Calculated properties

Task: estimate the HSE result for InZrSc2 (P4/mmm).
Answer: bulk modulus K 76 GPa

Q: What does HSE give for double perovskite strontium aluminum tantalate ((110)-plane biaxial strain: +3%, cell clamped out of plane)?
A: The theoretical lowest direct band-gap energy E_dir is 4.991 eV.

Task: estimate the r²SCAN result for BeGeSb2 (I-42d).
Answer: ρ_calc 5.318 g/cm^3, average nearest-neighbour interatomic distance 2.499 Å, lattice constant a 5.868 Å, unit-cell edge length c 11.79 Å and ⟨d⟩ from the Sb site to its 4 NNs 2.549 Å

Q: What does rVV10 give for SnTiS3Se (Pm) (external pressure of 8 GPa)?
A: The lattice constant a is 5.305 Å, the b-axis length is 3.515 Å, the unit-cell edge length c is 6.330 Å, the ρ_calc is 4.808 g/cm^3, the average nearest-neighbour interatomic distance is 2.477 Å and the d_min(Ti–first shell) is 2.425 Å.

Task: estimate the HSE result for YNiSi (P4/nmm).
Answer: theoretical band-gap energy 0.0 eV

Task: estimate the PET-OMAD-S (machine-learned potential) result for Al2GaInP4 (P-42m) (+0.8% strain applied along the [001] axis).
Answer: wavenumber of the lowest-lying optical phonon at the Brillouin zone centre (negative if imaginary) 67.83 cm^-1

Q: What does PET-OMat-S+D3(BJ) (machine-learned potential) give for KHIBr (P63mc)?
A: The enthalpy of formation is -1.1 eV atom⁻¹.

Q: What does TM give for cubic Laves phase Co2Zr?
A: The volume per atom is 13 Å³/atom.
Experiment gives it a volume of 13.89 Å³/atom (diffraction).

Q: What does r²SCAN give for MoN2 (molybdenum dinitride) (P-6m2) ((0001) in-plane biaxial strain of +0.75%)?
A: The total energy per atom referenced to zero strain is 1.965 meV/atom and the ⟨σ∥⟩ (tension positive) is 4.847 GPa.

Task: estimate the r²SCAN result for Hg2AgAlS4 (I-42m) (remark: without LO-TO splitting).
Answer: ω_max(Γ) 425 cm^-1

Task: estimate the WC result for CoFeTiSi (F-43m) ((001) in-plane biaxial strain of -0.75%).
Answer: DOS near EF (about ±0.2 eV) 0.497 states/eV per atom, average vF 2.177 10⁵ m/s, DOS spin polarization near EF 96.22 % and max. atomic spin moment ms 0.584 μB

Q: What does WC give for CoTiGe (P-62m) ((0001) in-plane biaxial strain of +2.4%)?
A: The magnetic moment per atom is 0.2 μB/atom.

Q: What does HSE give for ZnPb3STe3 (R3m) (in the Hg3ZnSTe3 lattice)?
A: The theoretical band-gap energy is 0.0 eV.

Q: What does GGA-PBEsol give for Ni3La2Ge (P-6m2) ((0001)-plane biaxial strain: +1%, cell clamped out of plane)?
A: The DOS near EF (about ±0.2 eV) is 0.689 states/eV per atom, the total energy per atom referenced to zero strain is 3.002 meV/atom and the ⟨σ∥⟩ (tension positive) is 2.391 GPa.

Q: What does MACE-MPA-0 (machine-learned potential) give for VTi2Si2 (P4/mbm) (-0.5% strain applied along the [110] axis)?
A: The total energy per atom referenced to zero strain is 0.264 meV/atom and the tension-positive uniaxial stress is -1.163 GPa.

Task: estimate the MS2 result for Y3PTe2 (P-3m1).
Answer: DOS near EF (about ±0.2 eV) 0.441 states/eV per atom